[r2SCAN] Ta4CuC (space group P2/m): energy of formation = -0.29 eV per atom
[r²SCAN+U+rVV10] Cr2Ru2O11 (space group R-3c): largest atomic moment = 1.05 μB, magnetisation = 0.00 T, lead of parallel spins over the best other order = -167 meV per magnetic atom
[r²SCAN+rVV10] AgC2Sb (space group P-1): energy of formation = 0.04 eV per atom
[r2SCAN] Nb4C3N (space group P63/mmc): density = 7.85 g/cm³, energy above competing phases = 17 meV/atom, cohesive energy = 7.47 eV/atom, states at Fermi level = 0.33 per eV per atom
[r2SCAN] MnTiN (space group P4/nmm): density = 5.75 g/cm³, cohesive energy = 5.49 eV/atom, states at Fermi level = 0.426 per eV per atom
[r²SCAN+rVV10] HfRuTaO7 (space group P21/c): volume = 11.7 Å³ per atom
[r²SCAN+U] CaCu3MnTc3O12 (space group R-3): density = 6.23 g/cm³, energy above competing phases = 10 meV/atom, states at Fermi level = 0.10 per eV per atom
[r2SCAN] HfV2Co (space group R-3m): density = 9.59 g/cm³, energy above competing phases = 97 meV/atom, cohesive energy = 5.22 eV/atom, states at Fermi level = 0.75 per eV per atom
[r²SCAN+U+rVV10] FeScSb2O6 (space group P1): largest atomic moment = 3.92 μB, magnetisation = 0.14 T, lead of parallel spins over the best other order = -116 meV per magnetic atom
[r2SCAN] EuPtTiTe5 (space group P21/m): density = 7.20 g/cm³, energy above competing phases = 84 meV/atom, cohesive energy = 3.87 eV/atom, states at Fermi level = 0.22 per eV per atom
[r²SCANh] Li2PoS3 (space group C2/c): computed least direct gap = 2.56 eV, density = 4.43 g/cm³, energy above competing phases = -48 meV/atom
[r2SCAN] Mo2FeBe2 (space group P4/mbm): bulk modulus = 209 GPa
[r²SCAN+rVV10] chalcopyrite copper aluminum disulfide: volume = 18.2 Å³ per atom [experiment: volume 18.38 Å³/atom (diffraction)]
[r²SCAN+U] MnTiIrO6 (space group Pna21): energy of formation = -1.99 eV per atom
[r²SCAN+U] ZnCoO2 (space group P3m1): shear modulus = 38 GPa, Young's modulus = 105 GPa
[r2SCAN] ScPdB (space group Cmcm): energy above competing phases = 79 meV/atom, states at Fermi level = 0.44 per eV per atom
[r2SCAN] Mg2In3CrS8 (space group R-3m): shear modulus = 30 GPa, Young's modulus = 79 GPa
[r2SCAN] Ac2O3 (space group P-3m1): density = 9.09 g/cm³, cohesive energy = 6.71 eV/atom [experiment: density 9.19 g/cm³ (hexagonal, 293 K)]
[r2SCAN] YCu5O4 (space group P-3m1): volume = 11.8 Å³ per atom
[r²SCAN+rVV10] Cs2Mg3Te4 (space group Ibam): energy of formation = -1.23 eV per atom
[r²SCAN+U] Sr2ZnCoO4 (space group P21/m): net moment = 0.00 μB per atom
[r²SCAN+rVV10] CaMgAg2Bi2 (space group P21/m), (101) slab: surface energy = 0.71 J/m²
[r²SCAN+U] Ru2VO4F2 (space group Pnnm): energy of formation = -1.86 eV per atom
[r2SCAN] Cs2RuH8 (space group C2/c): volume = 15.5 Å³ per atom